Calculations on TaSi (P63/mmc, hexagonal) (P = 1.5 GPa) with MACE-MPA-0 (machine-learned potential) yield an atomic volume of 20.6 Å3/atom.

With PET-OMAD-S+D3(BJ) (machine-learned potential), we obtain for AlB5N3P3 (Cm, monoclinic) an atomic volume of 11.7 Å3/atom.

With MACE-MPA-0 (machine-learned potential), we obtain for CuPt-ordered InP0.5As0.5 an atomic volume of 28.1 Å3/atom.

With rSCAN, we obtain for wurtzite ZnSe (P63mc) (-0.75% biaxial strain in the (0001) plane) an atomic volume of 22.3 Å3/atom. As measured, unstrained ZnSe (P63mc) has a volume of 22.39 Å³/atom (diffraction).

Calculations on Nb3Ag (Pm-3m, cubic) with PBE yield an atomic volume of 18.1 Å3/atom.

With PBEsol, we obtain for half-Heusler ScNiSb (F-43m) an atomic volume of 18.3 Å3/atom.

Calculations on MoZrV2Si4 (Pmm2, orthorhombic) with PET-OMat-S (machine-learned potential) yield an atomic volume of 15.0 Å3/atom.

Calculations on Ti3Co3Ge2Si (P-6, hexagonal) with r2SCAN yield an atomic volume of 13.2 Å3/atom.